Simulation summary

| compound | symmetry | system | lab value | method | volume per atom [Å³/atom] |
|---|---|---|---|---|---|
| AlB2-type VB2 | - | under uniaxial strain of -1.5% in the [0001] direction | unstrained VB2 (P6/mmm): volume 7.82 Å³/atom (diffraction) | LDA | 7.4 |
| TaTiMo2Si4 | Pm | - | - | PET-MAD-S 1.6 (machine-learned potential) | 14.5 |
| Cr3Si-type Mo3Al | - | - | - | r2SCAN | 15.2 |
| K2GeH6 | P-3m1 | - | - | r2SCAN | 12.8 |
| WC-type HfS | - | +2.4% (11-20) biaxial strain | - | PBEsol | 17.1 |
| ScNbMoGa | P4mm | -0.5% (110) biaxial strain | - | optB88-vdW | 17.5 |
| Mg2B3 | C2/m | - | - | MS1 | 13.5 |
| Na3BiS4 | I-43m | - | - | PBEsol | 22.9 |
| Ti3ZnIn2 | P4/mmm | - | - | HSE03 | 17.8 |
| MgScV2N | P4/mmm | - | - | LDA | 13.5 |
| Si4C3Ge | P-43m | -3% biaxial strain in the (001) plane | - | LDA | 11.8 |
| AsTe2 | C2/m | - | - | r2SCAN+D3(BJ) | 29.3 |
| Nb2W3Ta4 | P-3m1 | - | - | PBEsol | 16.8 |
| AlBN2 | Pmc21 | at 4 GPa | - | PBEsol | 7.9 |
| Ag2HgSiS4 | I-42m | - | - | HISS+SOC | 22.2 |
| HgHI | P1 | - | - | HSE06+D3(BJ) | 28.3 |